First-principles data

PBEsol predicts that Y2CdSe4 (P3m1) (at 0.5 GPa) (remark: without LO-TO splitting) has an ω_max(Γ) of 317 cm^-1.
PBE+D3(BJ) gives SnP (I4mm) an E_form of -0.1 eV per atom.
MACE-MPA-0 (machine-learned potential) gives gamma-CuTi-type AgZr (remark: doubtful: it relaxed to a cell whose proportions differ from the given one's by over 8%) a mean atomic volume of 20 Å3/atom. In the lab, AgZr (P4/nmm) shows a volume of 19.85 Å³/atom (diffraction).
PBE0@PBE predicts that S3SeW2 (Pm) has a calculated minimum vertical band gap of 2.507 eV.
r2SCAN+rVV10 gives graphite (carbon) (P63/mmc) (remark: without LO-TO splitting) an ω_max(Γ) of 1604 cm^-1. As measured, C (P63/mmc) has a highest zone-centre phonon of 1588 cm⁻¹ (hexagonal graphite, infrared spectroscopy).
optB88-vdW predicts that CdMgTe2 (P3m1) has an electron effective mass of 0.11 m_0.
r²SCAN predicts that MgZnW2O8 (P2) (+3% biaxial strain in the (001) plane, other dimensions held) has a hole effective mass m_h* harmonically averaged over directions of 2.634 m_0.
PET-OMAD-S (machine-learned potential) predicts that Ag9InGaBi (P3m1) (remark: without LO-TO splitting) has an ω_max(Γ) of 154 cm^-1.